Computed values

- CuPt-ordered AlInP2, uniaxial strain ε = +1% along [0001]: PBEsol0 computed band gap 2.60 eV; vs experiment: Al0.5In0.5P (alloy, F-43m): smallest direct gap = 2.69 eV (film, 5 K)
- NiAl5 in C2/m: PET-OMAD-S (machine-learned potential) (remark: without LO-TO splitting) highest zone-center phonon frequency 391 cm-1
- BrMgO6Tl in P312: HSE06 elastic constant C44 28.24 GPa, Poisson's ratio (Hill average) 0.340, longitudinal speed of sound in a polycrystal 5.537 km/s, transverse speed of sound in a polycrystal 2.729 km/s, elastic Debye temperature 406.0 K
- TaTiW4 in Cmmm: HSE06 formation energy -0.07 eV/atom
- GdOSn in P4/nmm: PBEsol elastic constant C13 49.74 GPa, elastic constant C33 110.5 GPa, elastic constant C44 24.74 GPa, largest spin moment on one atom 6.830 μB, Poisson's ratio (Hill average) 0.313, longitudinal speed of sound in a polycrystal 3.817 km/s
- Cd3Cl2Te2 in I2_13: r2SCAN+D3(BJ) volume 28.6 Å³/atom
- Ge3N8Zr3 in R-3m: r2SCAN lowest optical phonon at the zone centre (negative if imaginary) 102.1 cm⁻¹, mean lattice thermal conductivity at 300 K 5.962 W/(m K), lattice thermal conductivity across the c axis at 300 K 5.087 W/(m K), lattice thermal conductivity along the c axis at 300 K 7.710 W/(m K), mean lattice thermal conductivity at 300 K with a single isotope of each element 6.002 W/(m K)
- Al2Pd in Fm-3m: TM density of states within about 0.2 eV of the Fermi level 0.386 states/eV per atom, mean Fermi velocity 10.54 10⁵ m/s
- B3N5Sc2 in Imm2: TASK computed smallest direct gap 0.311 eV
- AuCuIn4 in P4/mmm: PBEsol density of states within about 0.4 eV of the Fermi level 0.328 states/eV per atom
- In4N3P in Pm: r2SCAN lattice constant a 6.012 Å, lattice constant b 3.680 Å, lattice constant c 6.435 Å, density 6.209 g/cm³, mean distance to the nearest neighbour 2.209 Å, β of the conventional cell 90.49 °
- Fe2OsP8Ru in C2/m, uniaxial strain ε = +2% along [001]: r2SCAN0 computed smallest direct gap 2.443 eV
- BaFNSr in R3m: HSE06 lattice constant a 3.800 Å, lattice constant c 20.05 Å, density 5.125 g/cm³, mean distance to the nearest neighbour 2.644 Å
- CNNbW in I4_1md: PET-OMat-S (machine-learned potential) volume 11.0 Å³/atom
- MoPtSe4 in P-6m2: LDA volume 19.6 Å³/atom
- Ti2CuGe in P4/mmm, -0.5% biaxial strain in the (001) plane: HSEsol (remark: without LO-TO splitting) highest zone-center phonon frequency 348 cm-1